Calculated properties

IrSi2 (Fm-3m), uniaxial strain ε = -1.2% along [001]
functional: PET-OMAD-S (machine-learned potential)
energy relative to the unstrained cell: 0.491 meV/atom
uniaxial stress, positive in tension: -0.948 GPa

ScTaGe4 (F222), -0.8% uniaxial strain along [100]
functional: DFT-PBE
lattice constant a: 5.120 Å
lattice constant b: 8.839 Å
lattice constant c: 9.063 Å
density: 8.364 g/cm³
mean distance to the nearest neighbour: 2.696 Å
shortest distance from Sc to its first shell of neighbours: 2.708 Å

Ge2Si9C (P3m1)
functional: DFT-PBEsol
lattice constant a: 3.754 Å
lattice constant c: 18.49 Å
density: 3.017 g/cm³
mean distance to the nearest neighbour: 2.250 Å

TiVSi4 (P2/c), +2% uniaxial strain along [100]
functional: CHGNet 0.3.0 (machine-learned potential)
volume: 13.4 Å³/atom

SnCdS2 (P4mm), P = 1 GPa
functional: DFT (LDA)
volume: 21.5 Å³/atom

CaSnMoO6 (P312)
functional: DFT-PBEsol
lattice constant a: 5.289 Å
lattice constant c: 4.932 Å
density: 4.875 g/cm³
mean distance to the nearest neighbour: 1.994 Å

SrSc2ZrO6 (P21/c)
functional: DFT-PBEsol
volume: 14.5 Å³/atom

SnSiGeO6 (P1), biaxially strained by -1.5% in the (001) plane
functional: DFT-r2SCAN
energy relative to the unstrained cell: 1.230 meV/atom
mean in-plane stress, positive in tension: -0.949 GPa

Sn3GeO8 (C2/m)
functional: vdW-DF2
volume: 13.0 Å³/atom

copper, uniaxial strain ε = +1.6% along [111]
functional: DFT-PBEsol
remark: doubtful
uniaxial stress, positive in tension: 3.565 GPa

In5GaTe2Se4, atomically thin sheet, biaxial in-plane strain ε = -1.5%
functional: LAK
theoretical band gap: 1.75 eV

BaMgTe2O7 (Ama2), uniaxial strain ε = -3% along [100]
functional: DFT-r2SCAN
volume: 14.0 Å³/atom
experiment: unstrained BaMgTe2O7 (Ama2): volume 14.04 Å³/atom (296 K, diffraction)

orthorhombic disilver sulfate (Fddd), biaxially strained by -1% in the (100) plane
functional: DFT-r2SCAN
volume: 13.6 Å³/atom
experiment: unstrained Ag2SO4 (Fddd): volume 13.40 Å³/atom (diffraction)

PbHg2ZnTe4 (P1)
functional: DFT-PBEsol
formation energy: -0.18 eV/atom

InB3N2As2 (Pmm2)
functional: rVV10
volume: 15.3 Å³/atom

elpasolite K2NaYF6
functional: revPBE
electron effective mass: 0.59 m_e

SiGe5Sb8 (Pm)
functional: DFT-PBE
density of states within about 0.4 eV of the Fermi level: 0.305 states/eV per atom

MgZn5Te6 (Pmm2)
functional: DFT-PBE
remark: doubtful: the cell isn't fully relaxed
theoretical band gap: 1.08 eV

Zn3Sb2 (Pn-3m), at 4 GPa
functional: PW91
density of states within about 0.2 eV of the Fermi level: 0.192 states/eV per atom

YFe3 (R-3m), ε = +1.5% along [0001], all other strain components zero
functional: CHGNet 0.3.0 (machine-learned potential)
energy relative to the unstrained cell: 1.715 meV/atom
uniaxial stress, positive in tension: 2.394 GPa

Sn4Ge4Te9S3 (P1)
functional: rVV10
lattice constant a: 7.771 Å
lattice constant b: 8.032 Å
lattice constant c: 10.69 Å
density: 5.151 g/cm³
mean distance to the nearest neighbour: 2.576 Å
shortest distance from S to its first shell of neighbours: 2.283 Å

lithium bromide (Fm-3m), in the LiCl lattice
functional: DFT-PBEsol
theoretical smallest direct gap: 5.949 eV
experiment: unstrained LiBr (NaCl structure, Fm-3m): band gap 7.95 eV

germanium(II) selenide, atomically thin sheet
functional: DFT-PBEsol
theoretical band gap: 0.86 eV

Hf2Zr2CN3 (R-3m), +3% biaxial strain in the (0001) plane
functional: DFT-PBE
density of states within about 0.2 eV of the Fermi level: 0.327 states/eV per atom
energy relative to the unstrained cell: 31.03 meV/atom
mean in-plane stress, positive in tension: 13.29 GPa

ScSbSTe2 (R3m)
functional: PBE+D3(BJ)
formation energy: -0.88 eV/atom

Pb2HgSe3 (P-3m1)
functional: DFT-PBE
formation energy: -0.16 eV/atom

HfZrN2I2, atomically thin sheet
functional: DFT-PBE
ionization potential: 5.13 eV

Sr2Zn3As2O2 (I4/mmm)
functional: DFT-HSE06
theoretical smallest direct gap: 1.571 eV

B2 CoFe (Pm-3m), -2.4% biaxial strain in the (001) plane
functional: DFT-PBE
density of states within about 0.2 eV of the Fermi level: 0.742 states/eV per atom
mean Fermi velocity: 3.763 10⁵ m/s
spin polarisation near the Fermi level: -59.91 %
largest spin moment on one atom: 2.713 μB
experiment: unstrained CoFe (CuZn type, Pm-3m): ordered moment 3 μB (for Fe, ordered state)

Nb2WCrN4 (Amm2), +2% equibiaxial strain in (001), other strain components zero
functional: DFT-PBEsol
remark: doubtful
energy relative to the unstrained cell: 19.48 meV/atom

Y2ScAlN4 (P2/m)
functional: DFT-PBE
theoretical smallest direct gap: 0.271 eV

Ge2VBiS5 (P3m1), P = 1.5 GPa
functional: rVV10
largest spin moment on one atom: 1.801 μB